crystal & space group & system & functional & calculated bandgap [eV] & experiment \\
\hline
GaAl5P6 & Pm & - & PBE0@PBE & 2.90 & - \\
PdPtGeSi & P4mm & - & AM05 & 0.00 & - \\
MgHfO₃ & Cm, monoclinic & - & DFT-PBE & 3.67 & - \\
W2TiMoO8 & Cm & - & DFT-PBEsol & 0.00 & - \\
hafnon (HfSiO₄) & - & +2.25% shear deformation between [100] and [001] & HSE06@PBE & 7.25 & unstrained HfSiO4 (amorphous): band gap = 6.0 eV \\
VMoGe₄ & P2₁/m, monoclinic & -3% [100] uniaxial strain & DFT-r2SCAN & 0.00 & - \\
Li2SnF6 & P-31m & -0.5% uniaxial strain along [11-20] & DFT-HSE06 & 7.36 & - \\
ordered PbS₀.₅Se₀.₂₅Te₀.₂₅ & P2/m, monoclinic & -0.5% biaxial strain parallel to (001) & DFT-HSE06 & 0.50 & - \\
GeSi5 & P3m1 & at 2 GPa & GW (G₀W₀@PBE) & 0.92 & - \\
KCr₃O₈ & C2/m, monoclinic & - & DFT-HSE06 & 2.36 & - \\
ordered In₀.₅Ga₀.₅N & Cm, monoclinic & +1.6% axial strain along [100] at fixed cross-section & PBE0@PBE & 1.80 & In0.5Ga0.5N (alloy, wurtzite, P63mc): band gap = 1.75 eV (film, 295 K, optical absorption) \\
WMoO6 & - & sheet, +0.5% uniaxial strain along a shortest lattice vector & revTPSS & 1.29 & - \\
MgLaYO₄ & I4mm, tetragonal & under 6 GPa & B3LYP & 4.59 & - \\
SnOS & P213 & - & revPBE & 0.29 & - \\
ZrMoMnOs & I-4m2, tetragonal & - & DFT-r2SCAN & 0.00 & - \\
LuTaO4 & P21 & - & AM05 & 3.30 & - \\